Computed values

1. β-GaS (space group P63/mmc, No. 194): vdW-DF-cx modulus of elasticity in shear (isotropic) 21.6 GPa, aggregate Young's modulus 52.9 GPa, ν (polycrystalline) 0.227, elastic stiffness c11 112 GPa, elastic stiffness c12 28.5 GPa, elastic stiffness c13 9.0 GPa; vs observed: C11 = 157 GPa (β, single crystal, Brillouin scattering), C12 = 33.4 GPa (Brillouin scattering by Polian et al.), C13 = 15 GPa (295 K, ultrasound)
2. marcasite-type FeSe2: vdW-DF3-opt2 modulus of elasticity in shear (isotropic) 96.3 GPa, aggregate Young's modulus 231 GPa, ν (polycrystalline) 0.199, elastic stiffness c11 228 GPa, elastic stiffness c12 49.4 GPa, elastic stiffness c13 91.8 GPa
3. hcp Tc (space group P63/mmc, No. 194): r²SCAN+D3 modulus of elasticity in shear (isotropic) 137 GPa, aggregate Young's modulus 361 GPa, ν (polycrystalline) 0.316, elastic stiffness c11 522 GPa, elastic stiffness c12 262 GPa, elastic stiffness c13 197 GPa; vs observed: shear modulus = 123 GPa (hcp, polycrystal, 298 K), Young's modulus = 318 GPa (hcp, polycrystal, 298 K), Poisson's ratio = 0.31 (hcp)
4. mullite-type PbAlO(BO3): PBE modulus of elasticity in shear (isotropic) 43.4 GPa, aggregate Young's modulus 108 GPa, ν (polycrystalline) 0.246, elastic stiffness c11 68.1 GPa, elastic stiffness c12 30.9 GPa, elastic stiffness c13 70.3 GPa
5. ZnGa2O4 spinel: PBE0 modulus of elasticity in shear (isotropic) 89.1 GPa, aggregate Young's modulus 232 GPa, ν (polycrystalline) 0.304, elastic stiffness c11 273 GPa, elastic stiffness c12 160 GPa, elastic stiffness c13 160 GPa; vs observed: Young's modulus = 227 GPa (polycrystal)
6. pyrope (Mg3Al2Si3O12): r2SCAN modulus of elasticity in shear (isotropic) 93.8 GPa, elastic stiffness c44 92.9 GPa, elastic stiffness c66 92.9 GPa; vs observed: shear modulus = 92 GPa (pyrope, garnet, single crystal, 298 K), C44 = 91.6 GPa (pyrope, garnet, single crystal, 298 K)
7. PbHfO3 (space group Pbam, No. 55): revPBE modulus of elasticity in shear (isotropic) 65.8 GPa, aggregate Young's modulus 163 GPa, ν (polycrystalline) 0.239, elastic stiffness c11 154 GPa, elastic stiffness c12 57.5 GPa, elastic stiffness c13 47.5 GPa
8. Ba4Ru3O10 (space group Cmce, No. 64): LDA modulus of elasticity in shear (isotropic) 48.0 GPa, aggregate Young's modulus 128 GPa, ν (polycrystalline) 0.330, elastic stiffness c11 200 GPa, elastic stiffness c12 86.4 GPa, elastic stiffness c13 91.3 GPa
9. alpha-Ti3AlC2: HSEsol modulus of elasticity in shear (isotropic) 153 GPa, aggregate Young's modulus 360 GPa, ν (polycrystalline) 0.175, elastic stiffness c11 420 GPa, elastic stiffness c12 85.9 GPa, elastic stiffness c13 77.3 GPa; vs observed: shear modulus = 124 GPa (295 K, pulse-echo ultrasound), Young's modulus = 304 GPa (polycrystal, fine-grained), Poisson's ratio = 0.2 (295 K, pulse-echo ultrasound)
10. YAB (YAl3(BO3)4) (space group R32): PBE+D3 modulus of elasticity in shear (isotropic) 85.4 GPa, aggregate Young's modulus 223 GPa, ν (polycrystalline) 0.308, elastic stiffness c11 395 GPa, elastic stiffness c12 200 GPa, elastic stiffness c13 94.0 GPa; vs observed: C11 = 404.7 GPa (295 K, ultrasonic pulse-echo), C12 = 211.4 GPa (295 K, ultrasonic pulse-echo), C13 = 97.5 GPa (295 K, ultrasonic pulse-echo)
11. yttrium iron garnet (Y3Fe5O12): r²SCAN0 modulus of elasticity in shear (isotropic) 84.2 GPa, aggregate Young's modulus 218 GPa, ν (polycrystalline) 0.294, elastic stiffness c11 290 GPa, elastic stiffness c12 119 GPa, elastic stiffness c13 119 GPa; vs observed: shear modulus = 77.4 GPa (garnet, 298 K, Hill average of single-crystal stiffnesses), Young's modulus = 200 GPa (garnet), Poisson's ratio = 0.294 (garnet, 293 K, Hill average of single-crystal elastic constants, ultrasonic pulse), C11 = 269 GPa (garnet, single crystal, 300 K), C12 = 107.7 GPa (garnet, single crystal, 298 K)
12. orthorhombic CaZrO3: r²SCAN+D3 modulus of elasticity in shear (isotropic) 94.7 GPa, aggregate Young's modulus 239 GPa, ν (polycrystalline) 0.261, elastic stiffness c11 318 GPa, elastic stiffness c12 93.1 GPa, elastic stiffness c13 122 GPa; vs observed: Young's modulus = 180 GPa (ceramic)
13. D024 TiNi3: r²SCAN+D3 modulus of elasticity in shear (isotropic) 113 GPa, aggregate Young's modulus 291 GPa, ν (polycrystalline) 0.283, elastic stiffness c11 387 GPa, elastic stiffness c12 154 GPa, elastic stiffness c13 127 GPa
14. 413 MAX phase AlTi4N3: r²SCAN+D4 modulus of elasticity in shear (isotropic) 167 GPa, aggregate Young's modulus 399 GPa, ν (polycrystalline) 0.192, elastic stiffness c11 445 GPa, elastic stiffness c12 109 GPa, elastic stiffness c13 109 GPa; vs observed: shear modulus = 127 GPa (polycrystal, less than 1 vol% TiN), Young's modulus = 310 GPa (polycrystal, 295 K, ultrasonic pulse-echo), Poisson's ratio = 0.22
15. alpha-CsCl: r²SCAN+rVV10 modulus of elasticity in shear (isotropic) 12.9 GPa, aggregate Young's modulus 32.2 GPa, ν (polycrystalline) 0.247, elastic stiffness c11 40.5 GPa, elastic stiffness c12 11.6 GPa, elastic stiffness c13 11.6 GPa; vs observed: shear modulus = 10.1 GPa, Young's modulus = 25 GPa (cubic, 293 K, polycrystal average from single-crystal data), Poisson's ratio = 0.27 (cubic, polycrystal, 293 K), C11 = 36.44 GPa (single crystal, 298 K), C12 = 9.2 GPa (cesium chloride)
16. 1T-VSe2: revTPSS modulus of elasticity in shear (isotropic) 22.8 GPa, aggregate Young's modulus 53.9 GPa, ν (polycrystalline) 0.180, elastic stiffness c11 118 GPa, elastic stiffness c12 14.5 GPa, elastic stiffness c13 11.5 GPa
17. B2 TiCo: vdW-DF2 modulus of elasticity in shear (isotropic) 58.2 GPa, aggregate Young's modulus 154 GPa, ν (polycrystalline) 0.328, elastic stiffness c11 227 GPa, elastic stiffness c12 111 GPa, elastic stiffness c13 111 GPa; vs observed: shear modulus = 54 GPa, Young's modulus = 143 GPa, C11 = 203 GPa (rectangular parallelepiped resonance), C12 = 129 GPa (rectangular parallelepiped resonance)
18. chalcopyrite ZnGeP2: vdW-DF-cx modulus of elasticity in shear (isotropic) 50.0 GPa, aggregate Young's modulus 125 GPa, ν (polycrystalline) 0.245, elastic stiffness c11 127 GPa, elastic stiffness c12 57.7 GPa, elastic stiffness c13 59.1 GPa
19. Cs2AgBiCl6 double perovskite: r²SCAN0 modulus of elasticity in shear (isotropic) 10.4 GPa, aggregate Young's modulus 27.7 GPa, ν (polycrystalline) 0.334, elastic stiffness c11 46.0 GPa, elastic stiffness c12 18.7 GPa, elastic stiffness c13 18.7 GPa; vs observed: C11 = 42.8 GPa (single crystal, 293 K, Brillouin light scattering), C12 = 21.2 GPa (single crystal, 293 K, Brillouin light scattering)
20. fluorite UO2: B3LYP modulus of elasticity in shear (isotropic) 85.0 GPa, aggregate Young's modulus 223 GPa, ν (polycrystalline) 0.313, elastic stiffness c11 376 GPa, elastic stiffness c12 110 GPa, elastic stiffness c13 110 GPa; vs observed: shear modulus = 83 GPa (isotropic average of measured elastic constants), Young's modulus = 220 GPa (300 K), Poisson's ratio = 0.31 (fluorite, polycrystal, 298 K), C11 = 396 GPa (cubic, single crystal, 298 K), C12 = 121 GPa (cubic, single crystal, 298 K)
21. wurtzite ZnO: rev-vdW-DF2 modulus of elasticity in shear (isotropic) 40.7 GPa, aggregate Young's modulus 111 GPa, ν (polycrystalline) 0.364, elastic stiffness c11 194 GPa, elastic stiffness c12 115 GPa, elastic stiffness c13 99.4 GPa; vs observed: shear modulus = 46.3 GPa (zincite, single crystal, 298 K, constant electric field), Young's modulus = 123.6 GPa (single crystal, 298 K), Poisson's ratio = 0.358 (hexagonal, 293 K, polycrystal average from single-crystal data), C11 = 206 GPa (wurtzite, 298 K), C12 = 117.7 GPa (hexagonal), C13 = 105.1 GPa (zincite, single crystal, 298 K)
22. half-Heusler ZrNiSn (space group F-43m, No. 216): revPBE+D3 modulus of elasticity in shear (isotropic) 81.8 GPa, aggregate Young's modulus 204 GPa, ν (polycrystalline) 0.247, elastic stiffness c11 261 GPa, elastic stiffness c12 70.7 GPa, elastic stiffness c13 70.7 GPa; vs observed: shear modulus = 85 GPa (half-Heusler, isotropic polycrystal, printed as c44, RUS), Young's modulus = 241.1 GPa (half-Heusler, polycrystal, hot-pressed, nanoindentation), Poisson's ratio = 0.262 (half-Heusler, polycrystal, RUS)
23. half-Heusler HfCoSb (space group F-43m): MS2 modulus of elasticity in shear (isotropic) 92.8 GPa, aggregate Young's modulus 232 GPa, ν (polycrystalline) 0.252, elastic stiffness c11 306 GPa, elastic stiffness c12 81.0 GPa, elastic stiffness c13 81.0 GPa; vs observed: Young's modulus = 192 GPa (half-Heusler, polycrystal, PEM)
24. chalcopyrite CuAlS2 (space group I-42d, No. 122): optB86b-vdW modulus of elasticity in shear (isotropic) 34.5 GPa, aggregate Young's modulus 91.1 GPa, ν (polycrystalline) 0.321, elastic stiffness c11 112 GPa, elastic stiffness c12 68.6 GPa, elastic stiffness c13 71.9 GPa